Within mBEEF, RbMg3ZnPAs2 [Pmm2] is found to have a formation energy from the elements of -0.7 eV/atom.
Within BLYP+SOC, SrMgCu2Si2 [P-3m1] is found to have a D(E) averaged from about 0.2 eV below to about 0.2 eV above EF of 0.420 states/eV per atom.
FeCoGa₂ [C2/m] was studied in HSE06 (remark: doubtful: it relaxed to a cell whose proportions differ from the given one's by over 8%), where its magnetization M equals 0.9 μ_B/atom.
Within PBEsol, hexagonal Mg₃BN₃ (-2% equibiaxial strain in (0001)) is found to have a computed Eg^dir of 1.514 eV.
V₃TaRu₂ [P4/mmm] was studied in PBEsol, where its D(E) averaged from about 0.2 eV below to about 0.2 eV above EF equals 1.151 states/eV per atom, its arithmetic mean of the Voigt and Reuss shear moduli equals 79.14 GPa, its E_VRH equals 214.6 GPa, its c11 equals 343.3 GPa, its c12 equals 227.6 GPa and its c13 equals 180.4 GPa.
Within GFN1-xTB (tight binding), SiSn [P3m1] (+2.4% biaxial strain in the (10-10) plane) is found to have a mean atomic volume of 28 A^3/atom.
NiPtSb₂ [P3̄m1] was studied in r²SCAN, where its mean atomic volume equals 19 A^3/atom.
Within PBEsol, KCl₂F [P4/mmm] is found to have a softest optical mode frequency at q = 0 (negative if unstable) of 67.05 cm⁻¹, a one-third of the trace of the high-frequency dielectric tensor of 3.149, an orientationally averaged refractive index in the long-wavelength limit of 1.774 and an extraordinary minus ordinary refractive index of 0.826.
Measurements on TaSi2 (P6422) find a volume of 14.47 Å³/atom (diffraction). TaSi2 [Cmcm] was studied in HSE06, where its mean atomic volume equals 15 A^3/atom.
Within r²SCAN, SrMg₃Ga [Cmcm] is found to have a D(E) averaged from about 0.4 eV below to about 0.4 eV above EF of 0.523 states/eV per atom and a maximum zone-centre vibrational frequency of the computational cell of 269.0 cm⁻¹.
SrAl2O4 [Fd-3m] was studied in LDA, where its hole eff. mass (directional harmonic avg.) equals 1.970 m_e.
Within LDA, LuAgF₄ [P4/mmm] is found to have a formation energy from the elements of -3.1 eV/atom.
Within HSE06, NbW₄MoC₆ [P6̄m2] (remark: doubtful: it includes the strain energy of another functional's geometry) is found to have a formation energy from the elements of -0.2 eV/atom.
NaLiAgAs [F4̄3m] was studied in TASK, where its effective mass of electrons equals 0.07 m_e.
Within r²SCAN, Ba₂SrMgZn₂Se₆ [C2/m] is found to have a mean atomic volume of 28 A^3/atom.
Mg₂ZnN₂ [I4/mmm] (uniaxial strain ε = -1% along [100]) was studied in TM, where its computed Eg^dir equals 0.262 eV.
Within PBEsol, HfRu2Ga [P4/mmm] is found to have a bulk modulus B0 of 219 GPa.
TaZnBi [I4/mmm] was studied in HSE06, where its c33 equals 98.53 GPa, its c44 equals 44.75 GPa, its Hill-averaged Poisson ratio equals 0.298, its polycrystalline longitudinal sound velocity equals 3.359 km s⁻¹, its polycrystalline transverse sound velocity equals 1.802 km s⁻¹ and its Debye temperature derived from elastic moduli equals 217.7 K.
Within r²SCAN, CsVN₂ [Fd3̄m] is found to have a computed E_gap of 0.8 eV.
Within r²SCAN, Ta₂O₅ [Cmmm] is found to have a softest optical mode frequency at q = 0 (negative if unstable) of -33.77 cm⁻¹.
Nb₄SiC₂Sb [P6̄m2] was studied in HSE06 (remark: doubtful: it includes the strain energy of another functional's geometry), where its formation energy from the elements equals -0.6 eV/atom.
Within RPA@r2SCAN, Ni₂GaAl [P4/mmm] is found to have a formation energy from the elements of -0.5 eV/atom.
Within PET-OMat-S (machine-learned potential), RhPt₂Pd [P4/mmm] is found to have a formation energy from the elements of 0.0 eV/atom.
Sr₂TeBr₂ [R3̄m] was studied in LDA, where its c13 equals 13.28 GPa, its c33 equals 22.84 GPa, its c44 equals 7.97 GPa and its Hill-averaged Poisson ratio equals 0.292.